tetragonal LaLuV<sub>2</sub>O<sub>8</sub> (I-4m2) (-2.4% biaxial strain parallel to (100), zero out-of-plane strain) was studied in r²SCAN, where its mean nearest-neighbour (NN) spacing equals 1.800 angstrom, its minimum first-shell distance around La equals 2.324 angstrom and its maximum first-shell bond length around lanthanum equals 2.511 angstrom.
MgTe (P42/mnm) was studied in r²SCAN, where its V/N equals 35 Å³/atom. In the lab, MgTe (P63mc) shows a volume of 33.00 Å³/atom (diffraction).
monoclinic RbCrSe<sub>2</sub> (C2/c) was studied in GGA-PBEsol, where its mass density equals 4.309 g/cc, its mean nearest-neighbour (NN) spacing equals 2.614 angstrom, its unit-cell edge length a equals 7.241 angstrom, its cell length b equals 12.06 angstrom, its c equals 5.655 angstrom and its angle β between the conventional lattice vectors a and c equals 112.8 deg.
tetragonal WOs<sub>2</sub>Ni (P4/mmm) (fixed WFe<sub>2</sub>Ni cell) was studied in r²SCAN, where its DOS within ~0.2 eV of E<sub>F</sub> equals 0.396 states/eV per atom, its mean Fermi speed equals 6.914 10⁵ m/s and its maximum spin magnetic moment on a single atom equals 0.000 μB.
Within GGA-PBEsol, Mg4SSe2Te (C222) (+1.6% uniaxial strain along [001], other dimensions held) is found to have a CBM effective mass of 0.20 m₀.
trigonal GaAs<sub>5</sub>Se<sub>6</sub>Te<sub>3</sub> (P3m1) (ε<sub>biax</sub> = +3% in the (0001) plane) was studied in rev-vdW-DF2, where its V/N equals 25 Å³/atom.
Within MACE-MPA-0 (machine-learned potential), tetragonal LuTi<sub>2</sub>FeN (P4/mmm) (at a pressure of 3 GPa) is found to have a V/N of 15 Å³/atom.
tetragonal VAu<sub>6</sub>Zn (P4/mmm) was studied in rMS-RPBEl (remark: doubtful: it includes the strain energy of another functional's geometry), where its ΔH<sub>f</sub> equals -0.1 eV atom⁻¹.